* fcc Pd: DFT (PBE) electronic DOS in a window of about ±0.2 eV centered on the Fermi energy 2.232 states/eV per atom, average electron speed at the Fermi level 2.745 10⁵ m/s, shear modulus (VRH average) 42.09 GPa, E_VRH 116.5 GPa, second-order elastic constant C11 199.3 GPa, second-order elastic constant C12 152.9 GPa [experimental value: shear modulus = 46.1 GPa (fcc), Young's modulus = 121 GPa, C11 = 227.1 GPa (single crystal, 300 K), C12 = 176.1 GPa (0 K, adiabatic)]
* MnNi6Pt (space group P4/mmm): PW91 electronic DOS in a window of about ±0.2 eV centered on the Fermi energy 1.532 states/eV per atom, spin polarization around the Fermi energy -28.98 %, highest spin moment of any atom 2.977 μ_B
* C2MoV (space group R-3m): DFT-LDA electronic DOS in a window of about ±0.2 eV centered on the Fermi energy 0.545 states/eV per atom, average electron speed at the Fermi level 5.225 10⁵ m/s
* TiNbCN (space group R3m), +3.38% shear strain between [1-100] and [0001]: DFT-LDA electronic DOS in a window of about ±0.2 eV centered on the Fermi energy 0.333 states/eV per atom, strain energy 8.270 meV per atom, tangential stress 7.812 GPa
* Mo3Nb2S12V, two-dimensional crystal, +1.5% biaxial strain in its plane: DFT (PBEsol) electronic DOS in a window of about ±0.2 eV centered on the Fermi energy 0.452 states/eV per atom
* NbTi5 (space group Pmmm), +2.4% biaxial strain in the (010) plane: optB88-vdW electronic DOS in a window of about ±0.2 eV centered on the Fermi energy 2.027 states/eV per atom, direction-averaged in-plane stress σip (positive for tension) 0.066 GPa
* MnFe4 (space group I4/mmm), +2% biaxial strain in the (001) plane, other dimensions held: SCAN electronic DOS in a window of about ±0.2 eV centered on the Fermi energy 0.753 states/eV per atom, spin polarization around the Fermi energy -55.50 %, highest spin moment of any atom 3.168 μ_B
* ordered Ga0.5In0.5As0.5Sb0.5 (space group C2/m), at 6 GPa: DFT (PBE) electronic DOS in a window of about ±0.2 eV centered on the Fermi energy 0.357 states/eV per atom
* MoNaO2 (space group R-3m), +2.4% biaxial strain in the (0001) plane, other dimensions held: DFT (PBEsol) electronic DOS in a window of about ±0.2 eV centered on the Fermi energy 0.301 states/eV per atom, average electron speed at the Fermi level 5.955 10⁵ m/s, strain energy 14.18 meV per atom, direction-averaged in-plane stress σip (positive for tension) 9.110 GPa
* NiPt3Se4 (space group R3m): r2SCAN+rVV10 electronic DOS in a window of about ±0.2 eV centered on the Fermi energy 0.533 states/eV per atom
* PdSi4TiZr2 (space group Pm), -1.2% biaxial strain in the (010) plane: SCAN electronic DOS in a window of about ±0.2 eV centered on the Fermi energy 0.448 states/eV per atom
* Mg2Pb (space group Fm-3m), -1.5% uniaxial strain along [001]: DFT (PBEsol) electronic DOS in a window of about ±0.2 eV centered on the Fermi energy 0.098 states/eV per atom, strain energy 0.817 meV per atom, longitudinal stress in uniaxial tension (+) or compression (−) -0.712 GPa
* Ba2Cd3Li2Sn3 (space group Cm), -0.75% biaxial strain in the (100) plane: DFT (PBEsol) electronic DOS in a window of about ±0.2 eV centered on the Fermi energy 0.471 states/eV per atom
* GeSi5W3 (space group Cm): LDA (VWN) electronic DOS in a window of about ±0.2 eV centered on the Fermi energy 0.104 states/eV per atom
* Heusler Co2GeMn, on the lattice of MnCo2Si: WC electronic DOS in a window of about ±0.2 eV centered on the Fermi energy 0.300 states/eV per atom, average electron speed at the Fermi level 5.284 10⁵ m/s, spin polarization around the Fermi energy 95.90 %, highest spin moment of any atom 2.872 μ_B [experimental value: unstrained Co2GeMn (Fm-3m): ordered moment = 3.25 μB (for Mn, XMCD)]
* Ag3AuIn (space group R3m), +1.5% biaxial strain in the (0001) plane: DFT (PBEsol) electronic DOS in a window of about ±0.2 eV centered on the Fermi energy 0.319 states/eV per atom, direction-averaged in-plane stress σip (positive for tension) 1.786 GPa